Computed values

ordered Ge0.75Si0.25 (P-4m2), uniaxial strain ε = -1% along [001] by r²SCAN => frequency of the lowest Γ-point optical mode (negative values denote imaginary frequencies) 93.97 1/cm
Sr2ZnTeO6 (C2/m), +1.5% biaxial strain in the (001) plane, other dimensions held by PBEsol => calculated smallest direct gap 1.494 eV [experimental value: unstrained Sr2ZnTeO6 (C2/m): band gap = 4.14 eV (powder, 298 K, diffuse reflectance)]
rock-salt CsCl (Fm-3m), -1% uniaxial strain along [111] by HSE06@PBE => calculated electronic band gap 6.29 eV [experimental value: unstrained CsCl (Pm-3m): band gap = 8.3 eV]
dicobalt phosphide (Co2P) (Fm-3m) by PBEsol => heat of formation -0.55 eV atom⁻¹ [experimental value: Co2P (rhomb, Pnma): formation enthalpy = -187.4 kJ/mol (298 K)]
eta2-AlCu (C2/m), started as C2/m by EAM (force field) => total energy with respect to the P-1 structure 0.00 meV/atom
MnFe2 (Fmmm), biaxially strained by -4.5% in the (001) plane by PBE => mean atomic volume 10.6 Å3/atom
Co2Ni2SiGe3 (Pm), +1.6% biaxial strain in the (001) plane by LDA => calculated electronic band gap 0.00 eV
boron phosphide (BP) (Fm-3m) by PBEsol => theoretical density 3.507 g/cm^3, nearest-neighbor distance averaged over all atoms 2.147 Å, a-axis length 4.293 Å, shortest interatomic distance involving B 2.147 Å [experimental value: BP (cubic, F-43m): density = 2.9 g/cm³ (298 K)]
cuprite cuprous oxide by PBE+U (remark: without LO-TO splitting) => highest optical phonon frequency at Γ 589 1/cm [experimental value: highest zone-centre phonon = 605 cm⁻¹ (cuprite, single crystal, infrared reflectance with Kramers-Kronig transformation)]
KPdIn (F-43m), 4.5 GPa by CHGNet 0.3.0 (machine-learned potential) => mean atomic volume 25.7 Å3/atom
AgBiCl4, freestanding sheet by HSE06 => calculated smallest direct gap 2.973 eV
L21 TaRu2Al by MACE-MPA-0 (machine-learned potential) (remark: without LO-TO splitting) => highest optical phonon frequency at Γ 313 1/cm